Crystal; Symmetry; Functional; Volume per atom [Å^3/atom]; measured
Cu3TiTe3Se; R3m; r2SCAN+rVV10; 24; -
Sc2Co3Al; No. 194; r2SCAN meta-GGA; 15; -
XeTe4O4F20; P-1; r2SCAN+rVV10; 14; -
GdCuSi2; No. 63; r2SCAN meta-GGA; 17; -
La2Cu2GeSi; No. 187; r2SCAN meta-GGA; 22; -
FeGa2TeO8; No. 65; r2SCAN+U; 10; -
ZrCo6Ga5; Cmmm; r2SCAN meta-GGA; 12; -
Co3Sn5Sb; P2/m; r2SCAN meta-GGA; 21; -
Zr6CON; No. 102; r2SCAN meta-GGA; 16; -
Y6AlSi2; Immm; r2SCAN meta-GGA; 26; -
Ba6AsP2N; No. 14; r2SCAN+rVV10; 34; -
Tl6MgBr8; No. 225; r2SCAN+rVV10; 37; -
FeMo2Te4; No. 1; r2SCAN+rVV10; 25; -
Ce2OCl3; No. 12; r2SCAN+U; 25; -
Y2Co7; R-3m; r2SCAN meta-GGA; 14; -
Sr3Ac2UN6; No. 12; r2SCAN meta-GGA; 19; -
BaPd3Cu2; No. 191; r2SCAN meta-GGA; 18; -
Ir2GeAs; No. 26; r2SCAN meta-GGA; 16; -
Ca2FeNbO6; No. 14; r2SCAN+U; 12; -
MnZn2Ga; No. 139; r2SCAN meta-GGA; 14; -
Sc4HfZr3; No. 31; r2SCAN meta-GGA; 24; -
Na2NpSbSe4; P2/m; r2SCAN+rVV10; 26; -
RhPdGe; No. 62; r2SCAN meta-GGA; 15; -
SiBCNH3Cl5; No. 11; r2SCAN+rVV10; 18; volume = 18.13 Å³/atom (100 K, diffraction)